Calculated properties

| formula | symmetry | method | formation energy [eV per atom] | measured |
|---|---|---|---|---|
| hexagonal GaPtMn | - | AM05 | -0.42 | - |
| Pt5Se4 | P21/c | r²SCAN+rVV10, corrected for spin-orbit coupling | -0.34 | formation enthalpy -265.4 kJ/mol, or -0.3056 eV/atom (298 K) |
| HfMo2 | Fd-3m | vdW-DF3-opt2 | -0.15 | formation enthalpy -19.2 kJ/mol, or -0.06633 eV/atom (powder, high-temperature direct synthesis calorimetry) |
| CsLu7S11 | Cmce | RPBE | -1.94 | - |